Formula; Space group; System; Theory; Remark; Result; observed
2H-GaS; -; In(S), 1 in 16; HSE06+D3(BJ); -; "computed largest spacing between adjacent energy levels near the Fermi level 0.441 eV; computed energy of the lowest unoccupied state relative to the highest occupied state 0.000 eV"; undoped GaS (P63/mmc): band gap 2.5 eV
Sr3V2O8; R-3m; Nb substituting for V, 1 in 4; HSE06; -; "computed largest spacing between adjacent energy levels near the Fermi level 5.314 eV; computed energy of the lowest unoccupied state relative to the highest occupied state 5.314 eV"; undoped Sr3V2O8 (R-3m): band gap 3.75 eV (powder, UV-vis diffuse reflectance)
triclinic Zn10STe9; P1; -; LC-ωPBE; -; "computed largest spacing between adjacent energy levels near the Fermi level 6.194 eV; computed energy of the lowest unoccupied state relative to the highest occupied state 6.194 eV"; -
monoclinic ScBiS3; P2_1/m; Sb(S) (next to 3 Bi), 1 in 24; HSE06; -; "computed largest spacing between adjacent energy levels near the Fermi level 1.111 eV; computed energy of the lowest unoccupied state relative to the highest occupied state 1.111 eV; total magnetic moment per cell 1 μB; highest spin moment of any atom 0.454 μB"; -
monoclinic MgCu2P2O8; C2; V(O)^{0} (site 2 of 4), 52-atom cell; r2SCANh; -; "computed largest spacing between adjacent energy levels near the Fermi level 2.189 eV; computed energy of the lowest unoccupied state relative to the highest occupied state 1.678 eV; total magnetic moment per cell 8 μB; highest spin moment of any atom 0.787 μB"; -
beta-MgMoO4; -; P(Mg) (site 1 of 2), 25% P; LDA; doubtful; computed largest spacing between adjacent energy levels near the Fermi level 2.022 eV; MgMoO4 (C2/m): optical gap 4.97 eV (the energy at which the edge's Urbach tails converge, from 100 to 500 K, by optical absorption, on a single crystal)
tetragonal AgAuGa2Se4; I-4; -; r²SCAN; -; "computed largest spacing between adjacent energy levels near the Fermi level 0.206 eV; computed energy of the lowest unoccupied state relative to the highest occupied state 0.206 eV"; -
Mg3Hg2ZnTe6; P3m1; -; PBEsol; -; "computed largest spacing between adjacent energy levels near the Fermi level 0.234 eV; computed energy of the lowest unoccupied state relative to the highest occupied state 0.234 eV"; -
monoclinic CsH6AsC2Se2; C2/c; Bi(As), 1 in 4; HSEsol; -; "computed largest spacing between adjacent energy levels near the Fermi level 2.700 eV; computed energy of the lowest unoccupied state relative to the highest occupied state 2.700 eV"; -
orthorhombic Cd3ZnSSe3; Amm2; -; PBEsol; -; "computed largest spacing between adjacent energy levels near the Fermi level 0.703 eV; computed energy of the lowest unoccupied state relative to the highest occupied state 0.703 eV"; -
orthorhombic HfTe5; Cmcm; -; CAM-B3LYP; doubtful; "computed largest spacing between adjacent energy levels near the Fermi level 2.140 eV; computed energy of the lowest unoccupied state relative to the highest occupied state 2.140 eV"; band gap 0.01 eV (single crystal, 15 K, ARPES)
tetragonal K2Li2SSe; P4mm; -; HSE06; -; "computed largest spacing between adjacent energy levels near the Fermi level 3.802 eV; computed energy of the lowest unoccupied state relative to the highest occupied state 3.802 eV"; -
trigonal Ba3CaGe2O8; P-3m1; Cl(O) (2-fold site), 1 in 16; PBEsol; -; "computed largest spacing between adjacent energy levels near the Fermi level 2.218 eV; computed energy of the lowest unoccupied state relative to the highest occupied state 0.446 eV"; -
B2O3-I; -; V(O)^{0} (site 2 of 2), 45-atom cell; HSE06@PBE; -; "computed largest spacing between adjacent energy levels near the Fermi level 6.909 eV; computed energy of the lowest unoccupied state relative to the highest occupied state 6.909 eV"; undoped B2O3 (α, hexagonal, P3121): band gap 9.0 eV
trigonal InGaTe2; P3m1; Tl(In) (site 1 of 4), 25% Tl; r2SCAN+D3(BJ); -; "computed largest spacing between adjacent energy levels near the Fermi level 0.282 eV; computed energy of the lowest unoccupied state relative to the highest occupied state 0.282 eV"; -
B3Si; Imma; Cu atom occupying a B lattice site (site 1 of 4), substitution level 1/48; PBEsol; doubtful; computed largest spacing between adjacent energy levels near the Fermi level 0.353 eV; undoped B3Si (Imma): band gap 2.0 eV (diffuse reflectance)
zircon-type LuVO4; I41/amd; H substituting for O, 1 in 24; RS-DDH; -; "computed largest spacing between adjacent energy levels near the Fermi level 3.023 eV; computed energy of the lowest unoccupied state relative to the highest occupied state 3.023 eV; total magnetic moment per cell 1 μB; highest spin moment of any atom 0.720 μB"; undoped LuVO4 (I41/amd): band gap 3.79 eV (normal-incidence reflectance maximum)
monoclinic SiS2; P2_1/c; -; r²SCAN; -; "computed largest spacing between adjacent energy levels near the Fermi level 3.407 eV; computed energy of the lowest unoccupied state relative to the highest occupied state 3.407 eV"; -
rhombohedral Al4PAs3; R3m; -; LDA; -; "computed largest spacing between adjacent energy levels near the Fermi level 1.281 eV; computed energy of the lowest unoccupied state relative to the highest occupied state 1.281 eV"; -
orthorhombic perovskite BaTiO3; -; Lu(Ba), 12.5% Lu; HSE06; -; "computed largest spacing between adjacent energy levels near the Fermi level 3.655 eV; computed energy of the lowest unoccupied state relative to the highest occupied state 0.000 eV"; undoped BaTiO3 (P4mm): band gap 3.2 eV
ilmenite-type ZnGeO3; R-3; Cu substituting for Ge, 1 in 8; B1WC; -; "computed largest spacing between adjacent energy levels near the Fermi level 1.767 eV; computed energy of the lowest unoccupied state relative to the highest occupied state 0.000 eV; total magnetic moment per cell 1 μB; highest spin moment of any atom 0.603 μB"; -
monoclinic PtPdS4; P2_1/c; I(S) (next to 2 Pd and 1 S), 12.5% I; AK13; -; "computed largest spacing between adjacent energy levels near the Fermi level 0.416 eV; computed energy of the lowest unoccupied state relative to the highest occupied state 0.000 eV"; -
orthorhombic Cd3HgS2Te2; Amm2; Au(Cd) (site 1 of 2), 1 in 12; AK13; -; "computed largest spacing between adjacent energy levels near the Fermi level 0.977 eV; computed energy of the lowest unoccupied state relative to the highest occupied state 0.000 eV"; -
monoclinic Cu2GaAlS2Se2; C2; Cl(S), 12.5% Cl; HSE06; -; "computed largest spacing between adjacent energy levels near the Fermi level 0.900 eV; computed energy of the lowest unoccupied state relative to the highest occupied state 0.702 eV; total magnetic moment per cell 1 μB; highest spin moment of any atom 0.315 μB"; -